Crystal & Space group & Case & Theory & V/N [Å³/atom] & experiment \\
\hline
FH$_6$MnO$_{11}$Zn$_5$ & P3m1 & - & r²SCAN & 10.3 & - \\
Mn$_4$Os$_3$Tc & P$\bar{6}$m2 & - & r²SCAN & 13.7 & - \\
Ti2RuO6 & Cmmm & - & r²SCAN & 10.5 & - \\
IrTe$_2$ (iridium ditelluride) & C2/m & nonmagnetic calculation & r2SCAN+rVV10 & 23.9 & IrTe2 (C2): volume = 23.77 Å³/atom (100 K, diffraction) \\
Co$_6$ScTi & Fm$\bar{3}$m & - & r²SCAN & 12.2 & - \\
CrGe3 & Cmmm & - & r²SCAN & 20.5 & - \\
AlGa$_2$InO$_6$ & P2$_1$/m & - & r²SCAN & 11.1 & - \\
CrTaMo4Te6 & Pm & - & r2SCAN+rVV10 & 27.1 & - \\
Co$_2$LuZn$_4$ & I4/mmm & - & r²SCAN & 14.3 & - \\
H$_6$SrTh$_2$ & P$\bar{3}$m1 & - & r²SCAN & 14.4 & - \\
As$_4$Co$_3$Sn$_3$ & P2$_1$/c & - & r2SCAN+rVV10 & 17.6 & - \\
Ga$_2$O$_6$TiZn & C2/m & nonmagnetic calculation & r²SCAN & 10.7 & - \\
K5HfO3N & P4/nmm & - & r²SCAN & 27.7 & - \\
CdMgO$_3$Zn & P3m1 & - & r²SCAN & 10.7 & - \\
NiP (nickel monophosphide) & Cmc2$_1$ & - & r²SCAN & 12.2 & NiP (Pbca): volume = 12.72 Å³/atom (diffraction) \\
MgZrAs2Se6 & P-31m & - & r2SCAN+rVV10 & 23.3 & - \\
InN$_3$Zn$_3$ & Pmn2$_1$ & - & r²SCAN & 12.8 & - \\
O$_4$SnTi$_2$ & P$\bar{4}$ & - & r2SCAN+U+rVV10 & 14.0 & - \\
TaB6 & R-3m & no spin & r²SCAN & 8.2 & - \\
AlNO$_4$ & Pca2$_1$ & - & r2SCAN+rVV10 & 10.5 & - \\
MnTi$_3$ & Pm$\bar{3}$n & - & r²SCAN & 16.4 & - \\
As$_6$Ca$_3$Mn$_2$Ni$_4$ & I4/mmm & - & r²SCAN & 17.9 & - \\
Sc5Nb3Fe6Be9Al & R3m & - & GGA-PBEsol & 12.4 & - \\
IrRu$_3$ & R$\bar{3}$m & - & r²SCAN & 13.7 & - \\